Computed values

Q: What does HSE06 give for Sc2BiSb in P3m1, #156 (superlattice with 4/4 periodicity) (remark: doubtful: it includes the strain energy of another functional's geometry)?
A: The heat of formation is -1.00 eV/atom.

Q: What does r2SCAN give for NbGeO4 in Cmmm, #65 (superlattice with 1/1 periodicity)?
A: The heat of formation is -2.34 eV/atom.

Task: estimate the r2SCAN result for Cu4TiGeSe3S3 in Cm, #8 (superlattice with 2/2 periodicity).
Answer: heat of formation -0.57 eV/atom

Task: estimate the OFR2 result for Mo2RhNi in Pmmn, #59 (remark: doubtful: it includes the strain energy of another functional's geometry).
Answer: heat of formation -0.11 eV/atom

Task: estimate the optPBE-vdW result for ordered Pt3Al0.5Ga0.5 in Fm-3m, #225 (superlattice with 1/1 periodicity) (remark: doubtful: it includes the strain energy of another functional's geometry).
Answer: heat of formation -0.52 eV/atom

As measured, TiPd3 (P63/mmc) has a formation enthalpy of -260 kJ/mol, or -0.6737 eV/atom (powder, direct synthesis calorimetry).
Q: What does RPA@r2SCAN give for L12 TiPd3?
A: The heat of formation is -0.67 eV/atom.

Task: estimate the SevenNet-l3i5 (machine-learned potential) result for ScTiAu2 in Pmm2 (1 + 1 superlattice).
Answer: heat of formation -0.59 eV/atom

In experiments on CoSi2 (CaF2 type, Fm-3m), the formation enthalpy is -23.6 kcal/mol, or -0.341 eV/atom (298 K).
Q: What does HSE06 give for CoSi2 in I4/mcm, #140 (remark: doubtful: it includes the strain energy of another functional's geometry)?
A: The heat of formation is -0.17 eV/atom.

Task: estimate the PBEsol result for Hf2ZrTaW4Si4 in Aem2, #39 (superlattice with 2/2 periodicity).
Answer: heat of formation -0.45 eV/atom

Q: What does AM05 give for WC-type RuC?
A: The heat of formation is 0.53 eV/atom.

Task: estimate the PET-MAD-S 1.6 (machine-learned potential) result for HgZnS2 in Cm.
Answer: heat of formation -0.61 eV/atom

Q: What does PBEsol give for BaCoRhAs2 in I-4m2, #119?
A: The heat of formation is -0.70 eV/atom.